{"formula": "orthorhombic CsAuTeO5", "sg": "Cmcm", "xc": "r²SCAN", "net magnetic moment μ [μB/atom]": 0.00}
{"formula": "tetragonal Si3O4Br2Cl2", "sg": "I4_1", "xc": "r²SCAN", "mean atomic volume [Å³ per atom]": 29.3}
{"formula": "SrPbTe2", "sg": "R-3m", "xc": "r²SCAN", "calculated band-gap energy [eV]": 1.97}
{"formula": "HoBi2O4Cl", "sg": "P4/mmm", "xc": "r2SCAN+rVV10", "remark": "4f levels left out", "calculated band-gap energy [eV]": 1.81}
{"formula": "orthorhombic AcTaO4", "sg": "Cmc2_1", "xc": "r2SCANh", "net magnetic moment μ [μB/atom]": 0.00}
{"formula": "triclinic W3MoO8", "sg": "P1", "case": "spin polarisation off", "xc": "r²SCAN", "mean atomic volume [Å³ per atom]": 11.0}
{"formula": "tetragonal Sm3Bi5", "sg": "I4/mmm", "xc": "the Hubbard-I limit (on PBEsol, with multiplets scaled to measurement)", "energy of the unoccupied 4f level above the Fermi level [eV]": 0.80, "Ln valence from DFT+Hubbard-I": 3}
{"formula": "rhombohedral CsPbI3", "sg": "R-3", "xc": "r2SCAN+rVV10", "formation energy [eV atom⁻¹]": -1.12, "measured": "CsPbI3 (Pnma): formation enthalpy -538.9 kJ/mol (solution calorimetry in DMSO)"}
{"formula": "wurtzite MnO", "sg": "P6_3mc", "xc": "PBEsol+DMFT at 600 K", "magnetic-ion contribution to the states at the poorer edge of that gap [%]": 0.0}
{"formula": "KTl3F6", "sg": "R3", "xc": "HSE06", "net magnetic moment μ [μB/atom]": 0.00}
{"formula": "orthorhombic LaIr3Si2", "sg": "Imma", "xc": "r²SCAN", "formation energy [eV atom⁻¹]": -1.03}
{"formula": "triclinic (C6H8O4)(Br2)", "sg": "P-1", "xc": "r2SCAN+D4", "net magnetic moment μ [μB/atom]": 0.00}
{"formula": "m-LaNbO4", "xc": "r²SCAN", "net magnetic moment μ [μB/atom]": 0.00}
{"formula": "perovskite CsCaF3", "xc": "G₀W₀@r2SCAN", "lowest direct r2SCAN+G0W0 bandgap [eV]": 11.30, "E_g,dir − E_g (G0W0 on r2SCAN) [eV]": 0.00}
{"formula": "gamma-TiAl", "xc": "r²SCAN", "shear modulus G [GPa]": 79, "elastic modulus [GPa]": 195, "measured": "TiAl (γ, P4/mmm): shear modulus 75.7 GPa (298 K), Young's modulus 170 GPa (298 K, approximate)"}
{"formula": "tetragonal MgFe2Se4", "sg": "I-4", "xc": "r2SCAN+rVV10", "largest site-resolved magnetic moment [Bohr magnetons]": 3.46, "J_s [T]": 0.00, "E(lowest non-FM order) − E(FM) [meV per magnetic atom]": -469}
{"formula": "tetragonal Rb2FeF5", "sg": "P4/mmm", "xc": "r2SCAN+U", "largest site-resolved magnetic moment [Bohr magnetons]": 4.04, "J_s [T]": 0.00, "E(lowest non-FM order) − E(FM) [meV per magnetic atom]": -51, "measured": "Rb2FeF5 (Pnma): ordered moment 3.4 μB (for Fe, extrapolated to low temperature, non-collinear, neutron diffraction)"}
{"formula": "tetragonal Cs2HgCl4", "sg": "I4/mmm", "xc": "evGW0", "calculated band-gap energy [eV]": 3.19}
{"formula": "orthorhombic LiRuGe", "sg": "Cmcm", "xc": "r²SCAN", "net magnetic moment μ [μB/atom]": 0.00}
{"formula": "Na2Ni(SeO4)2·2H2O", "sg": "P-1", "xc": "r2SCAN+U+rVV10", "density [g/cm³]": 3.59, "E_hull (compound itself excluded from the hull) [meV/atom]": -29}
{"formula": "In2TiBr6", "sg": "P4/mnc", "xc": "r2SCAN+rVV10", "net magnetic moment μ [μB/atom]": 0.00}
{"formula": "trigonal W3OsC3", "sg": "P3m1", "xc": "r2SCAN+rVV10", "mean atomic volume [Å³ per atom]": 10.9}
{"formula": "orthorhombic Cs4Ag3InTe4Cl2", "sg": "C222", "xc": "r²SCAN", "net magnetic moment μ [μB/atom]": 0.00}
{"formula": "tetragonal MnSn2", "sg": "I4/mcm", "xc": "r²SCAN", "shear modulus G [GPa]": 41, "elastic modulus [GPa]": 100}
{"formula": "CsTi3Sb5", "sg": "P6/mmm", "xc": "PBE", "net magnetic moment μ [μB/atom]": 0.00}
{"formula": "CdSiO3", "sg": "C2/c", "xc": "r²SCAN", "density [g/cm³]": 5.14, "E_hull (compound itself excluded from the hull) [meV/atom]": 21, "atomisation energy per atom [eV atom⁻¹]": 5.20, "measured": "CdSiO3 (P21/c): density 4.928 g/cm³"}
{"formula": "monoclinic Mo5O14Cl2", "sg": "Cm", "xc": "r²SCAN", "density [g/cm³]": 3.95, "E_hull (compound itself excluded from the hull) [meV/atom]": 29, "atomisation energy per atom [eV atom⁻¹]": 5.29}
{"formula": "hexagonal HfZrBr4", "sg": "P-6m2", "xc": "HSE06", "calculated direct band gap [eV]": 1.73}
{"formula": "MgAu4As2", "sg": "R-3m", "xc": "r²SCAN", "net magnetic moment μ [μB/atom]": 0.00}
{"formula": "Na2Mn2Si2O7", "sg": "C2", "xc": "PBEsol", "formation energy [eV atom⁻¹]": -2.14}
{"formula": "trigonal Pb6Al2Ge6O21", "sg": "P321", "xc": "r2SCAN+rVV10", "mean atomic volume [Å³ per atom]": 14.1}
{"formula": "cubic HfTaMn4", "sg": "F-43m", "xc": "r²SCAN", "largest site-resolved magnetic moment [Bohr magnetons]": 2.39, "J_s [T]": 0.00, "magnitude of the spin polarization at the Fermi level [%]": 0.0}